Calculated properties

Ta3Ru5 (Pbam) by r²SCAN -> bulk modulus 276 GPa
Ti₅O₈ (Cmcm) by r2SCAN+U -> largest atomic moment 0.64 μB, magnetisation 0.00 T, lead of parallel spins over the best other order -32 meV per magnetic atom
Pd₃Te₂ (P2₁/m) by r²SCAN -> shear modulus 22 GPa, Young's modulus 58 GPa
NiCo₃ (Pm3̄m), u: 7.6, double counting: fixed, bands: r2scan, kelvin: 600 by r2SCAN+DMFT at 600 K with U = 7.6 eV and a fixed double counting, paramagnetic -> paramagnet's gap by DMFT 0.0 eV, paramagnet's largest lasting local moment along one axis by DMFT 0.77 μB, largest instantaneous local moment along one axis by DMFT 1.59 μB
Co₅La₆GeC₅ (Pmmm) by r²SCAN -> volume 18.7 Å³ per atom
TbBa₅Te₃ (P4/nmm) by r²SCAN -> density 4.62 g/cm³, energy above competing phases 129 meV/atom, states at Fermi level 0.40 per eV per atom
PdZn₂Br₆ (C2/m) by optB86b-vdW -> density 4.43 g/cm³, energy above competing phases 40 meV/atom
Ni₂Sb₂Te₅ (P3) by r2SCAN+rVV10 -> volume 27.1 Å³ per atom
AlB₈ (R3̄m) by r²SCAN -> formation energy 0.26 eV per atom
Pd2Al3O7 (P3) by r²SCAN -> volume 9.7 Å³ per atom
AgHFNO₃ (P2₁2₁2₁) by r²SCAN -> volume 11.4 Å³ per atom
PdMgCa₄Si₂ (I4/mcm) by PBEsol -> density 3.15 g/cm³, energy above competing phases 41 meV/atom, states at Fermi level 0.19 per eV per atom
CoMgEr₄(311) surface (F4̄3m), ISPIN = 1 by r²SCAN -> surface energy 1.19 J/m²
CoMn₂Si₃ (P3) by r²SCAN (remark: the magnetic order is undecided) -> largest atomic moment 2.31 μB, magnetisation 0.69 T, size of the spin polarisation at Fermi level 61 %, lead of parallel spins over the best other order 0.0 meV per magnetic atom
TlBi2AsTe2 (P-3m1) by r2SCAN+rVV10 -> density 8.35 g/cm³, energy above competing phases 36 meV/atom, cohesive energy 2.80 eV/atom
VSI(102̄) surface (P2₁/m) by r2SCAN+rVV10 -> surface energy 0.29 J/m²
Al₃FeN₄ (P4̄2m) by r²SCAN -> calculated band gap 0.75 eV
ThCeO₄ (P4/mmm) by the RPA on the bulk modulus (on r2SCAN's orbitals) -> bulk modulus by the RPA 202 GPa
Be₃Li₄O₅ (Imm2) by r²SCAN -> shear modulus 83 GPa, Young's modulus 207 GPa
SiI4 (Pa-3) by diffusion Monte Carlo on cohesion (with LDA's fixed nodes, against r2SCAN) -> correction by diffusion Monte Carlo to the cohesive energy 0.06 eV per atom
CoAgAs (P21/m) by r2SCAN+rVV10 -> largest atomic moment 0.40 μB, magnetisation 0.06 T, size of the spin polarisation at Fermi level 26 %
BaFe4O4(AsO4)2 (R3m) by r2SCAN+U -> density 4.72 g/cm³, energy above competing phases 71 meV/atom
U₂RbO₆ (P4mm) by r²SCAN -> formation energy -3.20 eV per atom
Bi₂In₄BaNa₂Sb₂ (R3̄m) by r2SCAN+rVV10 (remark: without spin-orbit coupling) -> calculated band gap 0.00 eV
MnRuO₇S (P1̄) by r2SCAN+U+rVV10 -> largest atomic moment 3.27 μB, size of the spin polarisation at Fermi level 9 %
WMn₄N₅ (I4̄) by r²SCAN -> largest atomic moment 3.36 μB, magnetisation 0.00 T, size of the spin polarisation at Fermi level 0.00 %, lead of parallel spins over the best other order -334 meV per magnetic atom
Au₄YP₂F (Cmce) by r2SCAN+rVV10 -> volume 19.4 Å³ per atom
NiP₂Se₇ (P1̄) by r2SCAN+rVV10 -> density 4.36 g/cm³, energy above competing phases 72 meV/atom, cohesive energy 3.18 eV/atom
AlSc₂CoCu₄F₂₄ (P2/m) by r2SCAN+U -> volume 16.4 Å³ per atom
V₂ZrO₄ (P4₁22) by r2SCAN+U -> volume 11.6 Å³ per atom
Tm₂CeO₄ (C2/m) by r2SCAN+U (remark: 4f moments left out) -> net magnetic moment 0.00 μB per atom
MoSeS (P-3m1) by r2SCAN+rVV10 -> calculated band gap 0.85 eV [experiment: MoSeS (P3m1): band gap = 1.96 eV (film, 1 layer, 13 K, scanning tunnelling spectroscopy)]